Calculations on FeAgI₄ (C2) with HSE yield a calculated band gap of 2.03 eV.

With PET-OMAD-S (machine-learned potential), we obtain for Ru₂SrGeAs (Cm) a bulk modulus B of 91 GPa.

With r²SCAN+SOC, we obtain for HfNb2Pd15Si3 (Cmmm) (+1.6% uniaxial strain along [010]) a density of states N(E) averaged over approximately EF ± 0.4 eV of 0.598 states/eV per atom.

With HSE06+D3(BJ), we obtain for 2H-tantalum disulfide a density of states N(E) averaged over approximately EF ± 0.2 eV of 0.603 states/eV per atom.

With HSE, we obtain for Mo4IrCoSi2 (P-4m2) a volume per atom of 13.9 Å^3/atom.

Calculations on Be₄KAs₃ (P4/mmm) with PBEsol+SOC (remark: doubtful: the gap is so narrow that the bands may be inverted) yield a hole eff. mass (directional harmonic avg.) of 0.245 m0.

With GGA-PBEsol, we obtain for IrPt (I41/amd) a volume per atom of 14.5 Å^3/atom.

Calculations on SnSeTe (I2₁2₁2₁) (at the lattice parameters of GeSeTe) with optB86b-vdW yield a calculated minimum direct band gap of 0.891 eV.

Calculations on Be₂KF₅ (C2) with GGA-PBEsol yield a volume per atom of 13.4 Å^3/atom.

With DFT-LDA, we obtain for Sn₂Ag₂Ca₃As₄ (P-3m1) (+1% isotropic strain within the (0001) plane) a calculated band gap of 0.00 eV.

Calculations on triclinic copper tungstate with GGA-PBEsol yield a volume per atom of 11.0 Å^3/atom. In the lab, it shows a volume of 11.02 Å³/atom (diffraction).

Calculations on MoV₂TaO₆ (R3) (-1.6% isotropic strain within the (0001) plane) with DFT-LDA (remark: doubtful: the cells may differ in a second way, such as a distortion that only some of them made, so their differences needn't come from the stated change) yield a net magnetic moment μ of 0.31 μ_B/atom.

With HSE, we obtain for ordered GaP₀.₇₅As₀.₂₅ (I-42m) a calculated band gap of 2.11 eV. Measurements on GaP0.75As0.25 (alloy, F-43m) find a band gap of 2.12 eV (300 K, indirect, single-crystal epitaxial film, optical measurement).

With HSE, we obtain for BaSrH2Br4 (P1) (P1 order with 67% unlike pairs) a volume per atom of 28.9 Å^3/atom.

With HSE, we obtain for Al₅Ru₂Ti (Cm) a calculated band gap of 0.00 eV.

Calculations on D03 triiron silicide with r²SCAN yield a density of states N(E) averaged over approximately EF ± 0.2 eV of 0.712 states/eV per atom, a ⟨vF⟩ of 4.115 10⁵ m/s, a DOS spin polarization near EF of -41.11 %, a Hill shear modulus of 51.76 GPa, an E_VRH of 141.3 GPa and a C11 of 187.6 GPa. In the lab, it shows a shear modulus of 88 GPa (experimental value quoted from Rausch and Kayser), a Young's modulus of 203.07 GPa and a C11 of 232 GPa (single crystal, 293 K, ultrasonic).